According to SCAN+rVV10, a neutral O vacancy (next to 3 Si) in GeSiO4 in Pmmm (48-atom cell) has a calculated largest gap near E_F of 2.430 eV and a calculated HOMO-LUMO gap of 2.430 eV. According to DD-r2SCANH+SOC, a neutral tin-on-germanium antisite defect in orthorhombic SnHf₂GeO₈ in Cmm2 (48-atom cell) has a calculated largest gap near E_F of 5.556 eV and a calculated HOMO-LUMO gap of 5.556 eV. In the lab, undoped BaZrO3 (cubic perovskite, Pm-3m) shows a band gap of 5.3 eV. According to PBEsol, H substituting for O (6-fold site) in BaZrO3 in I4/mcm (1 in 24) has a calculated largest gap near E_F of 3.247 eV and a calculated HOMO-LUMO gap of 0.000 eV. According to PBEsol, monoclinic Al₂Cu₂SSe₃ in C2 has a calculated largest gap near E_F of 1.119 eV and a calculated HOMO-LUMO gap of 1.119 eV. At the TM level, a neutral phosphorus interstitial in monoclinic Al₄Ga₂P₃Sb₃ in Pm (48-atom cell) shows a calculated largest gap near E_F of 0.424 eV and a calculated HOMO-LUMO gap of 0.000 eV. At the HSE06 level, an arsenic-for-selenium substitution (next to 1 Mo and 2 Re) in a sheet of ReMoTaSe₆ (1 in 18) shows a calculated largest gap near E_F of 0.819 eV, a calculated HOMO-LUMO gap of 0.615 eV, a total magnetic moment per cell of 1 μ_B and a largest atomic spin magnetic moment of 0.377 μ_B. Experiment gives undoped Cu2ZnGeSe4 (I-4) a band gap of 1.38 eV (powder, diffuse reflectance). According to WC, Na substituting for Cu in stannite Cu2ZnGeSe4 in I-42m (1 in 8) has a calculated largest gap near E_F of 0.267 eV and a calculated HOMO-LUMO gap of 0.000 eV. At the HSE06 level, In3Ga2P2Sb3 in C2 shows a calculated largest gap near E_F of 0.809 eV and a calculated HOMO-LUMO gap of 0.809 eV. At the SCAN0 level, Cs2Sr2AsBi in P4mm shows a calculated largest gap near E_F of 2.350 eV and a calculated HOMO-LUMO gap of 2.350 eV. At the PBE0 level, Ruddlesden-Popper Mn₂Sr₃O₇ (remark: not the ground state) shows a calculated largest gap near E_F of 1.565 eV, a calculated HOMO-LUMO gap of 1.565 eV and a largest atomic spin magnetic moment of 2.662 μ_B. According to HSE06, a neutral hydrogen vacancy in tetragonal AlSr₂O₃H in I4mm (35-atom cell) has a calculated largest gap near E_F of 2.273 eV, a calculated HOMO-LUMO gap of 1.687 eV, a total magnetic moment per cell of 1 μ_B and a largest atomic spin magnetic moment of 0.038 μ_B. According to PBEsol, a silver-for-beryllium substitution in tetragonal HgBeS₂ in I-42d (1 in 8) has a calculated largest gap near E_F of 1.041 eV and a calculated HOMO-LUMO gap of 0.000 eV. According to HSE06+D3(BJ), a chlorine-for-tellurium substitution (site 2 of 2) in triclinic Ga₈Te₂Se₅S in P1 (1 in 4) (remark: doubtful) has a calculated largest gap near E_F of 0.999 eV. Experiment gives Zn2MgO3 (alloy, P63mc) a band gap of 3.99 eV (film, optical transmission). According to HSE06, a silver-for-zinc substitution (site 4 of 4) in trigonal Zn₂MgO₃ in P3m1 (1 in 16) has a calculated largest gap near E_F of 1.814 eV, a calculated HOMO-LUMO gap of 0.000 eV, a total magnetic moment per cell of 1 μ_B and a largest atomic spin magnetic moment of 0.274 μ_B. According to DD-RSH-CAM, Rb3MnH5 in I4/mcm (remark: not the ground state) has a calculated largest gap near E_F of 5.252 eV, a calculated HOMO-LUMO gap of 5.252 eV and a largest atomic spin magnetic moment of 4.605 μ_B. According to HSE06, monoclinic AuO in P2₁/c has a calculated largest gap near E_F of 1.024 eV and a calculated HOMO-LUMO gap of 1.024 eV.